Computed values

- tetragonal TiTaN [P4/nmm, #129]: r2SCAN atomic volume 12.7 Å3/atom
- rhombohedral BiSbTeSe2 [R3m, #160]: rev-vdW-DF2 atomic volume 29.9 Å3/atom
- Sc24Ge8CN16 [P-6m2], no spin: r2SCAN atomic volume 13.8 Å3/atom
- orthorhombic Y3Ag2Al3 [Cmcm, #63]: r2SCAN atomic volume 22.4 Å3/atom
- CaGe2B2O8 [P-1]: r2SCAN+rVV10 atomic volume 9.1 Å3/atom
- rhombohedral Y16Hf15AsO56 [R-3m, #166]: PBEsol atomic volume 12.7 Å3/atom
- chalcopyrite ZnSnAs2: r2SCAN+rVV10 atomic volume 25.0 Å3/atom; vs observed: volume 25.04 Å³/atom (diffraction)
- monoclinic Zn2(BO3)(OH) [P2_1, #4]: r2SCAN+rVV10 atomic volume 11.1 Å3/atom